We ran GGA-PBE on zinc-blende gallium(III) phosphide (F-43m, No. 216) and found that its calculated min. direct gap is 1.550 eV. When GaP (F-43m) is measured, the smallest direct gap is 2.77 eV (E0 transition).
We ran HSE06@PBE on a neutral S vacancy (site 3 of 3) in a sheet of ordered Sn0.75Si0.25S2 (24-atom cell) and found that its calculated largest energy gap near the Fermi level is 1.117 eV and its calculated HOMO-LUMO gap is 1.117 eV.
When the (110) surface of TiPdZn2 (P4/mmm) (4.2 Å film) is calculated with GGA-PBEsol, the WF is 4.5 eV.
When hafnium germanate (Cmmm, No. 65) is calculated with r²SCAN, the V/N is 11 Å³ per atom. Measurements on HfGeO4 (I41/a) find a volume of 10.34 Å³/atom (diffraction).
When Ag2Nb2N3F3 (C2, No. 5) is calculated with SevenNet-0 (machine-learned potential), the formation enthalpy is -1.1 eV/atom.
We ran mBJ on a Bi-on-Mg substitution in MgCdZn2S4 (Amm2, No. 38) (1 in 4) and found that its total spin magnetic moment of the cell is 1 μB and its max. atomic spin moment ms is 0.366 μB.
We ran GGA-PBE on a N-on-O substitution (site 4 of 6) in CdZn5O6 (P3m1, No. 156) (1 in 18) and found that its calculated largest energy gap near the Fermi level is 0.268 eV and its calculated HOMO-LUMO gap is 0.000 eV.
When a neutral K vacancy (10-fold site) in K4ZnAs2 (R-3m, No. 166) (28-atom cell, from the pure elements) is calculated with PW91 (remark: doubtful: it includes the strain energy of another functional's geometry), the E_form is 1.9 eV.
We ran GGA-PBE on a neutral N vacancy (next to 2 Hf and 4 Ti) in Hf3TiC2N2 (P4mm, No. 99) (32-atom cell) and found that its average outward movement of the atoms coordinating the defect site is 0.120 angstrom and its largest atomic shift in the host crystal is 0.161 angstrom.
We ran PET-OMat-S (machine-learned potential) on a (100) slab of RuNi2Si6 (I4/mmm, No. 139) (3.9 Å film) and found that its surface energy is 1.3 J/m2.
We ran GGA-PBEsol on a Te-on-Se substitution in ZrTiCSe (R3m, No. 160) (1 in 7) and found that its near-Fermi-level density of states (DOS, window half-width ≈ 0.4 eV) is 0.384 states/eV per atom.
When HfZrGeTiO8 (I-4, No. 82) is calculated with r²SCAN (remark: doubtful: it includes the strain energy of another functional's geometry), the energy relative to the composition-weighted average of HfZr2TiO8 and HfGe2TiO8 in their I-4 forms is -50.57 meV atom⁻¹.
When W2MoGeSi5 (Cm) is calculated with GGA-PBE, the near-Fermi-level density of states (DOS, window half-width ≈ 0.4 eV) is 0.158 states/eV per atom.
When the (110) surface of Co2GaSn (P4/mmm) (6.4 Å film) is calculated with GGA-PBE, the surface energy is 0.9 J/m2.
We ran MS2 on a neutral Ga interstitial in GaAlP2 (P-4m2) (32-atom cell, from the pure elements) (remark: doubtful: it includes the strain energy of another functional's geometry) and found that its E_form is 4.2 eV.
We ran HSE06@PBE on a (001) slab of baddeleyite-type hafnium dioxide (7.9 Å film) and found that its calculated band gap Eg is 6.1 eV. In the lab, bulk HfO2 (monoclinic, P21/c) shows a band gap of 5.8 eV.
We ran GGA-PBEsol on a (010) slab of In3AlP2As2 (Cm, No. 8) (6.2 Å film) and found that its E_vac − E_VBM is 5.2 eV.
When rock-salt niobium(IV) carbide is calculated with GGA-PBE, the formation enthalpy is -0.6 eV/atom. Experiment gives NbC (Fm-3m) a formation enthalpy of -139.8 kJ/mol (fcc, 298 K).
When Li5PCl2 (P2/m, No. 10) is calculated with GGA-PBE, the effective mass of electrons is 0.43 m0.
When a free-standing 2D crystal of α-gallium(II) telluride (1 layer) is calculated with PBE0@PBE, the E_vac − E_VBM is 5.6 eV. In the lab, GaTe (C2/m) shows an ionisation energy of 4.95 eV.
We ran GGA-PBEsol on InGa2As2Bi (P3m1, No. 156) (remark: doubtful) and found that its near-Fermi-level density of states (DOS, window half-width ≈ 0.4 eV) is 0.171 states/eV per atom.
We ran r2SCAN+D3(BJ) on a free-standing 2D crystal of HfSeS (Cm, No. 8) (1 layer) and found that its electron affinity (EA) is 5.0 eV.
We ran LDA on a (0001) slab of quartz (silicon dioxide) (P3221, No. 154) (9.1 Å film) and found that its electron affinity (EA) is 4.6 eV. Measurements on SiO2 (phase not stated) find an electron affinity of 0.9 eV.
We ran HSE06@PBE on a free-standing 2D crystal of skippenite (Bi2Se2Te) (R-3m, No. 166) (2 layers) and found that its calculated min. direct gap is 1.299 eV. In experiments on bulk Bi2Se2Te (alloy, R-3m), the band gap is 0.25 eV (ARPES at 10-80 K).
When a neutral Pb-on-S antisite defect in TaPbS2 (P63/mmc, No. 194) (32-atom cell, from the pure elements) is calculated with PET-OMat-S (machine-learned potential), the E_form is 3.5 eV.
When a P-on-As substitution in gallium(III) arsenide (P3m1, No. 156) (1 in 18) is calculated with LDA, the substitution energy is -0.2 eV.
When a neutral Si vacancy (next to 1 Ge and 3 Si) in ordered Ge0.25Si0.75 (Cmcm, No. 63) (32-atom cell) is calculated with LDA, the calculated HOMO-LUMO gap is 0.000 eV.
When LiNa2AgO2 (C2/c, No. 15) is calculated with PBEsol+D3, the V/N is 14 Å³ per atom.
We ran GGA-PBEsol on a slab model of the (001) surface of Mg2Ag (about 10 Å thick) and found that its lattice parameter along the a axis is 3.322 angstrom, its ⟨dNN⟩ is 2.812 angstrom and its height difference Δz between the highest and lowest atoms is 8.331 angstrom.
When γ-caesium lead iodide (Pnma, No. 62) is calculated with r²SCAN (remark: doubtful: it includes the strain energy of another functional's geometry), the formation enthalpy is -1.4 eV/atom. In the lab, it shows a formation enthalpy of -538.9 kJ/mol (solution calorimetry in DMSO).
We ran optB88-vdW on the (010) surface of AlGaAs2 (Cm) (17.9 Å film) and found that its E_vac − E_VBM is 5.2 eV.
When a free-standing 2D crystal of ordered SnS1.5Se0.5 (P21/m, No. 11) (2 layers) is calculated with LDA, the E_vac − E_VBM is 6.4 eV.